Within r2SCAN+rVV10, sodium iodate (space group Pc) is found to have a formation energy of -0.94 eV per atom. Experiment gives NaIO3 (Pnma) a formation enthalpy of -481.8 kJ/mol (298.15 K, National Bureau of Standards evaluation of thermochemical measurements).
B2Cr2Fe2Mn (space group Cmmm) was studied in r²SCAN (remark: the magnetic order is undecided), where its largest atom-resolved magnetic moment equals 2.97 μ_B, its magnetization equals 0.00 T, its absolute value of the spin polarization at EF equals 0.0 % and its magnetic energy difference ΔE = E_other − EFM (lowest-energy other order) equals -3 meV per magnetic atom.
BaLi2O7Os2 (space group I4/mmm) was studied in r2SCAN linear response, mean field, where its linear-response MFA antiferromagnetic transition temperature T_N equals 1030 K.
Within r²SCAN, InNaS2 (space group R-3m) is found to have a bulk modulus K of 53 GPa.
Cl3InNi (space group I4/mcm) was studied in r2SCAN+U+rVV10, where its formation energy equals -0.95 eV per atom.
GaMnY (space group P63/mmc) was studied in r²SCAN, where its formation energy equals -0.46 eV per atom.
ScB3O6 (space group P63/m) was studied in r²SCAN, where its net magnetic moment μ equals 0.00 μB/atom.
Within r²SCAN, Ga2MnN3 (space group Cmc21) is found to have a formation energy of -0.47 eV per atom.
Within r2SCAN+U, vanadyl molybdate (space group P4/nmm) is found to have a mass density of 3.90 g cm⁻³.
Within r²SCAN, HgPt3 (space group I4/mmm) is found to have a mass density of 19.91 g cm⁻³, a decomposition energy ΔEd (compound minus competing phases) of 90 meV atom⁻¹, a cohesive energy Ec of 4.33 eV per atom and a density of states at the Fermi level of 1.23 per eV per atom.
NiPd (space group P4/nmm) was studied in PBEsol, where its largest atom-resolved magnetic moment equals 0.81 μ_B, its magnetization equals 0.45 T, its absolute value of the spin polarization at EF equals 73 % and its magnetic energy difference ΔE = E_other − EFM (lowest-energy other order) equals 15 meV per magnetic atom.
CuLiMg (space group Pnma) was studied in r²SCAN, where its formation energy equals -0.02 eV per atom.
CdMn3S4 (space group I-42m) was studied in r²SCAN, where its net magnetic moment μ equals 0.00 μB/atom.
Within r²SCAN, Hf2ZrB6 (space group P6/mmm) is found to have a decomposition energy ΔEd (compound minus competing phases) of 2 meV atom⁻¹ and a density of states at the Fermi level of 0.08 per eV per atom.
calcium pyrovanadate (space group C2/m) was studied in r²SCAN, where its mass density equals 3.02 g cm⁻³, its decomposition energy ΔEd (compound minus competing phases) equals -47 meV atom⁻¹ and its cohesive energy Ec equals 6.05 eV per atom.
Within r2SCAN linear response, Monte Carlo, CsF4Fe (space group P4/nmm) is found to have an antiferromagnetic ordering temperature T_N from linear-response exchange parameters of 215 K. Measurements on CsF4Fe (P4/nmm) find a Néel temperature of 160 K.